First-principles data

compound; space group; case; experiment; method; result
TaSb; P6_3/mmc; -; -; PET-OMat-S (machine-learned potential); lowest optical phonon at the zone centre (negative if imaginary) 110.9 cm⁻¹
NaHgVO4; Cmcm; -; -; PBE+U; energy of formation -1.85 eV/atom
baddeleyite-type NbNO; P21/c; -; a = 4.97, b = 5.033, c = 5.193 Å (298 K, X-ray diffraction, on the paper's own axes); DFT-PBEsol; "lattice constant a 4.951 Å; lattice constant b 5.019 Å; lattice constant c 5.166 Å; density 6.456 g/cm³; mean distance to the nearest neighbour 2.004 Å; β of the conventional cell 99.92 °"
NiFe2Mn; P4/mmm; under uniaxial strain of +2% in the [001] direction; -; MEAM (force field); "energy relative to the unstrained cell 1.223 meV/atom; uniaxial stress, positive in tension 1.714 GPa"